First-principles data

WMoSe4 (P-6m2) | rev-vdW-DF2 | min. optical phonon freq. at Γ (imag. as negative): 23.73 1/cm
In2AlGaS6 (#146) | MACE-MPA-0 (machine-learned potential) | cell volume per atom: 20 Å^3/atom
SrO2 (#139) | PBE0 | calculated smallest direct gap: 5.449 eV
D022 NbAl3 (I4/mmm) | vdW-DF-cx | cell volume per atom: 16 Å^3/atom
TaCu (Pm-3m) | PET-OMat-S (machine-learned potential) | cell volume per atom: 15 Å^3/atom
In2Ga3P3As2 (Cm), -2.25% biaxial strain in the (100) plane | GGA-PBE | cell volume per atom: 23 Å^3/atom
WMoO6 (#11), +3% (001) biaxial strain, out-of-plane dimension fixed | PBE0@PBE | calculated band gap: 3.8 eV
InGaN2 (#186) | rSCAN | calculated band gap: 0.6 eV; vs measured: In0.5Ga0.5N (alloy, wurtzite, P63mc): band gap = 1.75 eV (film, 295 K, optical absorption)
PtPdSi (F-43m), -3% uniaxial strain along [001] | rev-vdW-DF2 | density of states within about 0.2 eV of the Fermi energy: 0.405 states/eV per atom | average vF: 7.299 10⁵ m/s | E(ε) − E(0): 2.000 meV/atom | applied uniaxial stress (σ > 0 for tension): -3.807 GPa
Cu5Zn8 (I-43m) | PET-OMat-S (machine-learned potential) | cell volume per atom: 13 Å^3/atom; vs measured: volume = 13.46 Å³/atom (diffraction)
ZnSiO3 (#72), under uniaxial strain of +1.2% in the [001] direction | GGA-PBE | a: 9.453 angstrom | cell parameter along the b axis: 10.90 angstrom | c-axis length: 5.599 angstrom | mass density: 3.257 g/cc | mean NN distance: 1.704 angstrom | shortest bond length from Si to its first coordination sphere: 1.635 angstrom; vs measured: unstrained ZnSiO3 (amorphous): density = 3.86 g/cm³ (glass)
theta-Al2O3 (#12), +1.5% equibiaxial strain in (001) | GGA-PBE | maximum first-shell O–neighbour separation r_max: 2.044 angstrom | ε⊥ (normal to the (001) plane): -0.690 %
CdZnTe2 (#156), under uniaxial strain of -1% in the [11-20] direction | GGA-PBE | min. optical phonon freq. at Γ (imag. as negative): 30.76 1/cm
MnZn3 (#194) | GGA-PBE | density of states within about 0.2 eV of the Fermi energy: 0.431 states/eV per atom | degree of spin polarisation around EF: -23.18 % | highest spin moment of any atom: 3.246 μB; vs measured: MnZn3 (α): ordered moment = 2.5 μB (for Mn, neutron diffraction)
rock-salt BaO (Fm-3m) | r²SCAN | bulk elastic modulus: 75 GPa; vs measured: bulk modulus = 72 GPa (rock salt, 280 K, adiabatic, Hill average of single-crystal constants, ultrasonic pulse)
cubic BaZrO3 (#221), +1.2% equibiaxial strain in (110) | GGA-PBE | cell volume per atom: 15 Å^3/atom; vs measured: unstrained BaZrO3 (Pm-3m): volume = 14.73 Å³/atom (diffraction)